## Fe6InSb [P4/mmm]
HSE results
magnetic moment: 2.15 μ_B/atom

## Cu2MnCl4 [I-4]
HSE results
magnetic moment: 0.71 μ_B/atom

## FeCu12In3 [P4/mmm]
r²SCAN results
magnetic moment: 0.17 μ_B/atom

## PbMn2F6 [P-31m], on the lattice of PbCo2F6
HSE results
magnetic moment: 1.11 μ_B/atom

## Tl4MnSnF12 [R-3m], -1% biaxial strain in the (0001) plane
r²SCAN results
magnetic moment: 0.17 μ_B/atom

## FePt6Ni [P4/mmm], +1% biaxial strain in the (001) plane
PBEsol+SOC results
magnetic moment: 0.58 μ_B/atom

## L21 MnCo2Si, -1.6% biaxial strain in the (001) plane
WC results
magnetic moment: 1.25 μ_B/atom
experiment: unstrained MnCo2Si (L2_1 full Heusler, Fm-3m): saturation moment per atom = 1.275 μB

## Pd4CoIr7 [C2]
HSEsol results
magnetic moment: 0.26 μ_B/atom

## CuAlF5 [Immm]
GGA-PBEsol results
magnetic moment: 0.14 μ_B/atom

## Fe2Mg2OTe3 [P-4m2], spins up-down-up-down
LDA+U results
magnetic moment: 0.00 μ_B/atom

## FePtPd3Ir3 [Pmm2], on the lattice of FePtPd3Ni3
GAM results
magnetic moment: 0.48 μ_B/atom

## O [R-3m], at 1.5 GPa
revTPSS results
magnetic moment: 1.00 μ_B/atom

## IrAgCu2Co4 [P3m1]
LDA results
magnetic moment: 0.93 μ_B/atom

## Rb2PuO2Cl4 [C2/m], +1.6% biaxial strain in the (001) plane
HSE results
magnetic moment: 0.22 μ_B/atom

## Cs2MoI6 [P-3m1], on the lattice of Cs2UI6
SOGGA11 results
magnetic moment: 0.22 μ_B/atom

## TaMnRhPt [Pmmm], spins up-up-down
LDA results
magnetic moment: 0.20 μ_B/atom

## CoSnF6 [R-3]
GGA-PBEsol results
magnetic moment: 0.38 μ_B/atom

## Mn6Ge2P [P-62m], spins ferromagnetic
PBEsol+SOC results
magnetic moment: 1.03 μ_B/atom

## BaIrPtO6 [P312], +0.5% biaxial strain in the (0001) plane
r²SCAN results
magnetic moment: 0.33 μ_B/atom

## Y2CoWO6 [R-3], spins ferromagnetic
LDA results
magnetic moment: 0.27 μ_B/atom

## BaCuTiH6 [F-43m], -1% uniaxial strain along [111]
GGA-PBEsol results
remark: doubtful: the cells may differ in a second way, such as a distortion that only some of them made, so their differences needn't come from the stated change
magnetic moment: 0.11 μ_B/atom

## CoPt3Ni12 [P4/mmm]
TM results
magnetic moment: 0.71 μ_B/atom

## Co3FeAl4 [P4/mmm]
GGA-PBEsol results
magnetic moment: 0.03 μ_B/atom

## Ni3Pd2Cu [P-3m1], at 3 GPa
vdW-DF-C09 results
magnetic moment: 0.36 μ_B/atom